First-principles data

According to PET-OMat-S (machine-learned potential), Zn2Cd4Se3Te3 (space group Cm) has a formation energy of -0.55 eV per atom.

At the rev-vdW-DF2 level, Cd3 S2 Se1 (space group No. 160) shows a calculated smallest direct gap of 0.626 eV.

According to GW (G₀W₀@HSE06), Ag1 Cd1 Cu1 S4 Si1 (space group No. 82) has a calculated smallest direct gap of 2.122 eV.

At the PET-MAD-S 1.6 (machine-learned potential) level, Cu3AsS4 (space group I-42m) (at 4.5 GPa) shows a volume of 17.3 Å³ per atom. When Cu3AsS4 (Pmn21) at ambient pressure is measured, the volume is 18.27 Å³/atom (diffraction).